Calculated properties

We ran DFT-PBEsol on LiGaSSe (Cc, #9) and found that its volume per atom is 21 Å³ per atom.
We ran MS-PBEl on P substituting for O (site 2 of 4) in SrAl2O4 (P63) (1 in 24) and found that its total magnetization of the cell is 1 Bohr magnetons and its largest local magnetic moment (spin contribution) is 0.327 Bohr magnetons.
We ran DFT-PBEsol on Ga substituting for V in alpha-V2O5 (Pmmn) (1 in 8) (remark: doubtful: two programs disagree under PBEsol) and found that its energy of substitution is 5.9 eV.
When In6TeSeF14 (Cm, #8) is calculated with DFT (LDA) (remark: doubtful: it includes the strain energy of another functional's geometry), the E_mix (ref. In3SeF7 and In3TeF7, both P3m1) is 1.160 meV atom⁻¹.
When Mg3CuAl3Ge2 (P31m, #157) is calculated with DFT-PBEsol, the density of states within about 0.4 eV of the Fermi energy is 0.276 states/eV per atom.
We ran DFT-PBEsol on the (10-10) surface of CaLa2ZrO6 (R-3) (3.4 Å film) and found that its IP is 4.6 eV.
When the point defect Y_{Hf} in HfCrSi (Pnma, #62) (1 in 8) is calculated with r²SCAN+rVV10, the energy of substitution is 1.1 eV.
When the point defect Se_{Br} in NbBr2I2 (Immm, #71) (1 in 12) is calculated with r²SCAN+D3(BJ)-ATM, the total magnetization of the cell is 1 Bohr magnetons and the largest local magnetic moment (spin contribution) is 0.544 Bohr magnetons.
We ran DFT-HSE06 on the point defect Cl_{Te} (next to 1 Ti and 2 Zr) in a sheet of ordered Zr0.75Ti0.25Te2 (1 in 24) and found that its calculated electronic gap between occupied and empty levels is 0.000 eV.
We ran DD-r²SCANH on the point defect Sb_{S} in KNa2PO3S (Cm, #8) (1 in 4) and found that its calculated electronic gap between occupied and empty levels is 2.997 eV, its total magnetization of the cell is 1 Bohr magnetons and its largest local magnetic moment (spin contribution) is 0.303 Bohr magnetons.
When MgCdZn2S4 (Cm, #8) is calculated with evGW@r²SCAN, the calculated VBM–CBM gap is 3.3 eV.
We ran DFT-HSE06 on the point defect V_{Rb}^0 (7-fold site) in RbMnO2 (P-1, #2) (24-atom cell) (remark: not the ground state) and found that its average displacement of first-nearest-neighbor atoms away from the defect site is 0.062 Å and its maximum displacement of a host atom from its unrelaxed position is 0.620 Å.
We ran DFT-HSE06 on the point defect Mo_{Rh} in L12 TiRh3 (1 in 24) and found that its energy of substitution is 1.2 eV.
We ran HISS on Y5SnSe4 (I4/m, #87) and found that its density of states within about 0.2 eV of the Fermi energy is 0.370 states/eV per atom.
We ran TM on the point defect As_{O} (2-fold site) in PdHgRh2O6 (Cmmm, #65) (1 in 18) and found that its density of states within about 0.4 eV of the Fermi energy is 0.645 states/eV per atom.
When the (100) surface of RhNi4Cu4 (I4/mmm) (7.6 Å film) is calculated with WC, the density of states within about 0.2 eV of the Fermi energy is 1.238 states/eV per atom, the spin polarisation near the Fermi level is -49.27 % and the largest local magnetic moment (spin contribution) is 0.697 Bohr magnetons.
We ran DFT-HSE06 on the point defect K_{Cs}^0 in Cs2KCdF6 (C2/m, #12) (30-atom cell, from the pure elements) (remark: doubtful: it includes the strain energy of another functional's geometry) and found that its formation energy E_f is 0.2 eV.
We ran DFT (LDA) on the point defect Cu_{Al} in B8 aluminum arsenide (5.56% Cu) and found that its density of states within about 0.4 eV of the Fermi energy is 0.284 states/eV per atom.
We ran r²SCAN+SOC on a (110) slab of Ga2GeBi (I-42d, #122) (8.5 Å film) and found that its work function is 4.1 eV.
We ran rev-vdW-DF2 on the (11-20) surface of YSeF (P63/mmc) (5.9 Å film) and found that its calculated smallest direct gap is 2.219 eV.
We ran DFT-r2SCAN on a (001) slab of delta-platinum dibismuthide (10.4 Å film) and found that its surface energy per unit area is 0.8 J/m2.
When Ti6Fe2CoIr3 (I4mm, #107) is calculated with DFT-PBEsol, the net magnetization is 0.1 μB/atom.
We ran DFT-r2SCAN on a (10-10) slab of pentacopper silicide (Cu5Si) (P-62m, #189) (15.2 Å film) and found that its work function is 4.4 eV.
When a sheet of TiTe2 (P63mc) (2 layers) is calculated with rVV10, the calculated VBM–CBM gap is 0.0 eV. In experiments on bulk TiTe2 (P-3m1), the band gap is 0 eV (metallic, no gap).
When Rb2SnBrCl5 (I4mm, #107) is calculated with DFT-r2SCAN (remark: doubtful), the hole effective mass (harmonic mean over directions) is 1.352 m₀.
We ran DFT-HSE06 on a (110) slab of BaCu4P2 (C2/m, #12) (7.6 Å film) and found that its calculated VBM–CBM gap is 0.0 eV.
When the point defect N_{B} in Cr2NiB2 (P4/mbm, #127) (1 in 16) is calculated with DFT-r2SCAN, the unit-cell parameter a is 5.366 Å, the lattice parameter c is 2.979 Å, the mean shortest interatomic distance from the doping site is 1.638 Å and the ΔV_atom/V_atom is -0.153 %.
We ran DFT-PBEsol on Cu3AlS4 (I-42m, #121) and found that its density of states within about 0.4 eV of the Fermi energy is 0.586 states/eV per atom.
We ran DFT-PBEsol on a (10-11) slab of In3Se2 (R-3m, #166) (10.5 Å film) and found that its work function is 4.4 eV.
We ran DFT-r2SCAN on TiAg2Al (Fm-3m, #225) and found that its volume per atom is 16 Å³ per atom.
We ran DFT (LDA) on the point defect Co_{Ir}^0 in IrCo3Ni4 (C2/m, #12) (32-atom cell, from the pure elements) (remark: doubtful: it includes the strain energy of another functional's geometry) and found that its formation energy E_f is 0.0 eV.
We ran DFT-HSE06 on the point defect V_{Se}^0 (next to 6 In) in In5Ga2Te5Se2 (P1, #1) (42-atom cell) and found that its density of states within about 0.4 eV of the Fermi energy is 0.324 states/eV per atom.